Simulation summary

We ran TPSSh on r-BN (+1.5% uniaxial strain along [11-20]) and found that its computed lowest direct bandgap is 5.627 eV. Experimentally, BN (hexagonal (h-BN), P63/mmc) has a smallest direct gap of 6.4 eV (film, 300 K, photocurrent spectroscopy). We ran AM05 on Ba1 S2 in #71 and found that its computed lowest direct bandgap is 1.355 eV. We ran DSH on Al2 Cu2 S3 Te1 in #5 (+2.25% biaxial strain in the (100) plane, other dimensions held) and found that its computed lowest direct bandgap is 2.894 eV. We ran HSE on Bi1 Cl6 Li2 Na1 in #146 and found that its computed lowest direct bandgap is 5.010 eV. We ran r²SCAN0 on Ca2 Cd1 O6 Te1 in #225 and found that its computed lowest direct bandgap is 4.707 eV. As measured, Ca2 Cd1 O6 Te1 (P21/c) has a band gap of 3.9 eV (powder, diffuse reflectance). We ran B3PW91 on ordered In$_{0.5}$Al$_{0.5}$N in #160 (+3% biaxial strain in the (10-10) plane, other dimensions held) and found that its computed lowest direct bandgap is 1.909 eV. In the lab, In0.5Al0.5N (alloy, wurtzite, P63mc) shows an optical gap of 2.56 eV (film, sputtered on sapphire, degenerate n-type 10^20-10^21 cm-3, Burstein-Moss shifted). We ran HSE on As1 B3 N2 in #119 (at 2.5 GPa) and found that its computed lowest direct bandgap is 1.978 eV. When ordered HfSi$_{1.5}$Ge$_{2.5}$ in #160 is calculated with SCAN+rVV10, the computed lowest direct bandgap is 0.464 eV.